Computed values

* ScNi2 (space group Fd-3m): PET-MAD-S 1.6 (machine-learned potential) cell volume per atom 13.4 A^3/atom; vs experiment: volume 13.72 Å³/atom (diffraction)
* In$_3$Ag$_7$ (space group C2/m, monoclinic): SevenNet-0 (machine-learned potential) cell volume per atom 19.4 A^3/atom
* C$_{14}$H$_{24}$Si$_2$ (space group C2/m, monoclinic), at 1 GPa: r2SCAN+D3(BJ) cell volume per atom 8.8 A^3/atom; vs experiment: C14H24Si2 (C2/m) at ambient pressure: volume 10.27 Å³/atom (173 K, diffraction)
* FeRuPt4Ni4 (space group P4mm): HSE06 cell volume per atom 13.3 A^3/atom
* W$_2$MoSe$_3$Te$_3$ (space group P3m1, trigonal): r2SCAN+rVV10 cell volume per atom 23.4 A^3/atom
* C6H4S4 (space group P-1), at 1 GPa: r2SCAN+D3(BJ) cell volume per atom 13.2 A^3/atom; vs experiment: C6H4S4 (P-1) at ambient pressure: volume 14.46 Å³/atom (100 K, diffraction)
* hcp Sn: PBEsol cell volume per atom 26.3 A^3/atom; vs experiment: Sn (I41/amd): volume 27.05 Å³/atom (diffraction)
* CClSb (space group I4mm, tetragonal), at 1.5 GPa: PBEsol+D3(BJ) cell volume per atom 27.0 A^3/atom
* Mg3Pt2In2 (space group R-3m): HSE06 cell volume per atom 19.1 A^3/atom
* NdIrSb (space group I41md), at 3 GPa: PBEsol cell volume per atom 22.8 A^3/atom
* BaSb$_2$O$_6$ (space group C2/c, monoclinic): r²SCAN cell volume per atom 15.4 A^3/atom; vs experiment: BaSb2O6 (P-31m): volume 15.59 Å³/atom (294 K, diffraction)
* Rh$_3$Pu (space group Pm$\bar{3}$m, cubic), +2.4% biaxial strain in the (111) plane: r²SCAN cell volume per atom 16.0 A^3/atom; vs experiment: unstrained Rh3Pu (Pm-3m): volume 16.11 Å³/atom (diffraction)
* Cu$_4$MgP$_2$ (space group R$\bar{3}$m, rhombohedral), +2% uniaxial strain along [11-20]: r²SCAN cell volume per atom 13.7 A^3/atom
* Fr2PtF5 (space group P4/mmm): PET-MAD-S 1.6 (machine-learned potential) cell volume per atom 22.5 A^3/atom
* TiNb2WCo2 (space group I4mm), +1.5% biaxial strain in the (001) plane: r²SCAN cell volume per atom 15.0 A^3/atom
* Sc3Ti3Rh4In6 (space group Amm2): MACE-MPA-0 (machine-learned potential) cell volume per atom 18.7 A^3/atom